With MACE-MPA-0 (machine-learned potential), we obtain for chlorine incorporated on the nitrogen sublattice in Hf<sub>3</sub>AlN (hafnium aluminum nitride) (Cmcm, #63) (sublattice concentration 1/6) a substitution energy E<sub>sub</sub> of 3.77 eV. With GGA-PBE, we obtain for the ordered Sn<sub>0.2</sub>Ge<sub>0.8</sub>S<sub>0.2</sub>Te<sub>0.8</sub> (11-20) surface (R3m, #160) (film thickness 6.3 Å) an electron affinity χ of 4.25 eV. Calculations on Bi<sub>2</sub>InSbTe<sub>6</sub> (Cm, #8) with DFT-LDA yield a volume per atom of 31.8 Å³/atom. With r²SCAN, we obtain for B<sub>2</sub>PAs (P-4m2, #115) a cell parameter a of 3.292 angstrom and a c of 4.662 angstrom. With GGA-PBE, we obtain for D022 TaPd<sub>3</sub> (I4/mmm, #139) a volume per atom of 15.5 Å³/atom. When it is measured, the volume is 15.01 Å³/atom (diffraction). With r²SCAN, we obtain for ordered AlAs<sub>0.75</sub>P<sub>0.25</sub> (P-43m, #215) a harmonic mean of the directional hole effective masses of 0.287 m_0, a G<sub>VRH</sub> of 46.35 GPa, an isotropic Young's modulus in the Voigt–Reuss–Hill (VRH) scheme of 116.5 GPa, an ω<sub>max</sub>(Γ) of the simulation cell of 400.8 cm^-1, an energy relative to the composition-weighted average of AlP and AlAs in their F-43m forms of 5.058 meV atom⁻¹ and a Poisson's ratio (Hill) of 0.257. Calculations on Ta<sub>5</sub>NbC<sub>3</sub> (tantalum niobium carbide) (Cm, #8) with MACE-MPA-0 (machine-learned potential) yield an E<sub>f</sub> of -0.57 eV/atom. With GGA-PBEsol, we obtain for Sb3GaSe2Te4 (Cm) a calculated VBM–CBM gap of 0.00 eV. With GGA-PBE, we obtain for the (1 1 0) facet of YScN<sub>2</sub> (yttrium scandium nitride) (P4/mmm, #123) (film thickness 11.8 Å) an electron affinity χ of 3.12 eV. With GGA-PBEsol, we obtain for a neutral vacancy on the aluminum sublattice (site 2 of 3) in Ti-Nb-Al compound TiNbAl<sub>6</sub> (Cmmm, #65) (pure-element reservoirs, 48-atom supercell) (remark: doubtful: it includes the strain energy of another functional's geometry) a defect formation enthalpy ΔH<sub>f</sub> of 2.88 eV. Calculations on the (001) surface of Ni2Cu3 (C2/m) (15.9 Å film) with GGA-PBEsol yield a specific surface energy of 2.60 J/m². Calculations on Ga3AlN3As (P3m1) with r²SCAN yield a density of states within about 0.4 eV of the Fermi energy of 0.086 states/eV per atom.